CoNiCuAl₂ (No. 156), shear strain of +3% between the [0001] and [11̄00] directions | HSE06 (remark: without LO-TO splitting) | highest-frequency Γ mode without LO–TO splitting 395 cm^-1
ZnMn3Te4 (R3m) | PBEsol (remark: not the ground state) | bulk modulus 33 GPa
Ba2LuZrO6 (C2/m) | PBEsol | average nearest-neighbor distance at the 6-coordinate Lu site 2.168 Å
BaAlGaSe₄ (No. 40), +3% uniaxial deformation along [001] | PBEsol | lowest optical phonon frequency at Γ (imaginary shown as negative) 35.11 cm^-1 | mean clamped-ion dielectric constant 5.860 | static refractive index n(0) averaged over directions 2.421
ZnGeO₃ (zinc metagermanate) (No. 38), +2.4% uniaxial deformation along [010] | PBEsol | lowest optical phonon frequency at Γ (imaginary shown as negative) 75.16 cm^-1 | mean clamped-ion dielectric constant 3.463 | static refractive index n(0) averaged over directions 1.861
In₂Al₂PSbAs₂ (No. 6) | r2SCAN+D4 | V/N 26.1 Å^3/atom
Pd₂CuZn (No. 12) | PET-OMat-S (machine-learned potential) | bulk modulus 142 GPa
SrGdAu₂Ga₂ (No. 164) | HSE06 | magnetization M 1.21 μB per atom
ZnTiF6 (P-1) | r2SCAN (remark: doubtful: it includes the strain energy of another functional's geometry) | formation enthalpy -3.29 eV atom⁻¹
Ta₄SnC₂As (No. 187) | r2SCAN | formation enthalpy -0.55 eV atom⁻¹
TiPtSi (No. 216), (001)-plane biaxial strain: +0.5% | r2SCAN | lowest optical phonon frequency at Γ (imaginary shown as negative) 254.2 cm^-1 | direction-averaged lattice contribution to the thermal conductivity at 300 K 28.16 W m-1 K-1 | lattice thermal conductivity perpendicular to the c axis at 300 K 27.89 W m-1 K-1 | c-axis κ_lat at 300 K 28.72 W m-1 K-1 | mean phonon thermal conductivity κ_ph at 300 K, excluding phonon-isotope scattering 29.51 W m-1 K-1
Hg₂Zn₃SSe₄ (No. 160) | rVV10 (remark: doubtful: it includes the strain energy of another functional's geometry) | formation enthalpy -0.44 eV atom⁻¹
Ta₂GaC MAX phase | MS-PBEl | V/N 14.1 Å^3/atom
A15 Nb₃Si | r2SCAN | V/N 16.6 Å^3/atom; vs observed: Nb3Si (Pm-3m): volume = 18.79 Å³/atom (diffraction)
La₂N (No. 123), with the lattice vectors of La₂O | WC | calculated E_gap 0.00 eV
Mg5ZnO6 (P-4m2) | optPBE-vdW | calculated min. direct gap 2.452 eV
Mg₂SSe (No. 166), (0001)-plane biaxial strain: +1% | PET-OMAD-S+D3(BJ) (machine-learned potential) | energy difference ΔE with respect to the unstrained lattice 1.695 meV per atom | mean biaxial stress (tension positive) 1.488 GPa
BeIn₂SiN₄ (No. 121) | LDA | orientationally averaged effective hole mass (harmonic average) 0.421 m₀
Ni₆BSi₂ (No. 189) | MACE-MPA-0 (machine-learned potential) | formation enthalpy -0.49 eV atom⁻¹
SiWCN (No. 156) | AM05 | V/N 10.7 Å^3/atom
SrMgSeTe (No. 160) | PBEsol | single-crystal elastic constant C13 31.61 GPa | single-crystal elastic constant C33 80.17 GPa | single-crystal elastic constant C44 29.07 GPa | Poisson's ratio ν_H in the Hill approximation 0.277 | v_L (polycrystal) 4.077 km s⁻¹ | transverse elastic wave velocity in the polycrystal 2.265 km s⁻¹
K₂Rb₂SeTe (No. 160) | mBEEF | average electron effective mass 0.36 m₀
MgRuGe₂O₆ (No. 12) | r2SCAN | formation enthalpy -1.56 eV atom⁻¹
YZrSb₂ (No. 166) | r2SCAN+SOC | V/N 27.1 Å^3/atom
NaGaAs (No. 12), -3% (001) biaxial strain, out-of-plane dimension fixed | B3LYP | calculated min. direct gap 1.500 eV | energy difference ΔE with respect to the unstrained lattice 13.01 meV per atom | mean biaxial stress (tension positive) -3.063 GPa
TiMo₂S₅Se (No. 156) | rVV10 | mean density of states in a window of roughly ±0.2 eV centred on E_F 0.248 states/eV per atom | modulus of rigidity (Hill average) 30.02 GPa | polycrystalline Young's modulus (Hill) 75.83 GPa | single-crystal elastic constant C11 177.3 GPa | single-crystal elastic constant C12 55.16 GPa | single-crystal elastic constant C13 15.60 GPa
InBNAs (No. 38) | r2SCAN+D3(BJ) | crystal density 4.611 g/cc | mean distance to the closest neighbouring atom 1.725 Å | unit-cell parameter a 3.476 Å | cell parameter along the b axis 4.226 Å | c 10.52 Å | average nearest-neighbor distance at the 2-coordinate In site 2.101 Å
Sn₃Si₇ (No. 119), at p = 1.5 GPa | r2SCAN | calculated E_gap 0.00 eV
MoSi2-type Ti2Zn (I4/mmm) | r2SCAN | formation enthalpy -0.19 eV atom⁻¹
Ba₃MoO₆ (No. 12), (001)-plane biaxial strain: -0.75% | r2SCAN | energy difference ΔE with respect to the unstrained lattice 0.628 meV per atom | mean biaxial stress (tension positive) -0.802 GPa
Mg₂SCl₂ (No. 166) | LDA | calculated min. direct gap 3.965 eV
Ca3ZnAl3Ga2 (P-62m) | r2SCAN+D3(BJ) (remark: doubtful: it includes the strain energy of another functional's geometry) | formation enthalpy -0.41 eV atom⁻¹